Within r2SCAN, Zr6MnAl2 (P-62m) is found to have a volume per atom of 20.7 Å3/atom.

C10H10N12O2Zn (P2_1/c) was studied in r2SCAN+rVV10, where its volume per atom equals 9.7 Å3/atom.

Within r2SCAN, AuLiO2 (I4_122) is found to have a volume per atom of 11.7 Å3/atom.

Within r2SCAN, FeVB (Cmcm) is found to have a volume per atom of 9.9 Å3/atom.

Within r2SCAN, Ca4AuGa3 (Pmm2) is found to have a volume per atom of 25.9 Å3/atom.

InNi3Ge2 (P6/mmm) was studied in r2SCAN, where its volume per atom equals 14.7 Å3/atom.

Pt2ScY (P2_1/m) was studied in r2SCAN, where its volume per atom equals 19.8 Å3/atom.

Within r2SCAN, ScGdSi (I4/mmm) is found to have a volume per atom of 23.2 Å3/atom.

Within r2SCAN, alpha-Na3SbS4 is found to have a volume per atom of 23.3 Å3/atom. When Na3SbS4 (P-421c) is measured, the volume is 23.39 Å³/atom (diffraction).

IrCo2Fe (P4/mmm) was studied in r2SCAN, where its volume per atom equals 12.3 Å3/atom.

Within r2SCAN, TaTi8 (I4/mmm) is found to have a volume per atom of 17.4 Å3/atom.

Within r2SCAN, AlGaY2Ge (Pmmn) is found to have a volume per atom of 23.2 Å3/atom.

Within r2SCAN+rVV10, ZnRb5O2Te (P4/mmm) is found to have a volume per atom of 33.3 Å3/atom.

Mn2Hf (P6_3/mmc) was studied in r2SCAN, where its volume per atom equals 15.8 Å3/atom.

Tl2Rb2GeO4 (P2_1/m) was studied in r2SCAN+rVV10, where its volume per atom equals 20.1 Å3/atom.

Within r2SCAN, TaK3O4 (I-42m) is found to have a volume per atom of 21.7 Å3/atom.

Cr3LiCs2F12 (R-3m) was studied in r2SCAN+U, where its volume per atom equals 15.0 Å3/atom.

Zn5CuLa2 (Cmcm) was studied in r2SCAN, where its volume per atom equals 20.2 Å3/atom.

Within r2SCAN+rVV10, C9H6O3OsTe (P2_1/c) is found to have a volume per atom of 12.9 Å3/atom.

Within r2SCAN, Au2IrSr6 (Pnnm) is found to have a volume per atom of 40.3 Å3/atom.

Within r2SCAN, Rh2LaCaAs2 (Imm2) is found to have a volume per atom of 21.5 Å3/atom.

Within r2SCAN+rVV10, C24H12B2N4O4 (P-1) is found to have a volume per atom of 10.5 Å3/atom. Experimentally, C24H12B2N4O4 (P-1) has a volume of 11.24 Å³/atom (173 K, diffraction).

C8H11N9O5 (P2_1/m) was studied in r2SCAN+rVV10, where its volume per atom equals 9.7 Å3/atom.

NpMnSrO5 (P-1) was studied in r2SCAN+U, where its volume per atom equals 15.2 Å3/atom.

Rh3Si (I4/mcm) was studied in r2SCAN, where its volume per atom equals 13.3 Å3/atom.

FeNa4I6F (F-43m) was studied in r2SCAN+U+rVV10, where its volume per atom equals 39.8 Å3/atom.

Within r2SCAN+rVV10, C5H5AgO4 (C2/c) is found to have a volume per atom of 9.9 Å3/atom.

Within r2SCAN, BiPd9Mg2 (P4/mmm) is found to have a volume per atom of 15.9 Å3/atom.

Within r2SCAN+U+rVV10, RbYNiCl6 (P312) is found to have a volume per atom of 29.7 Å3/atom.

C14H8Br6 (P-1) was studied in r2SCAN+rVV10, where its volume per atom equals 14.2 Å3/atom.

MoMnO4 (I-4) was studied in r2SCAN+U+rVV10, where its volume per atom equals 27.3 Å3/atom. As measured, MoMnO4 (C2/m) has a volume of 14.23 Å³/atom (diffraction).

Mg4Sr3Ge4 (Immm) was studied in r2SCAN, where its volume per atom equals 24.2 Å3/atom.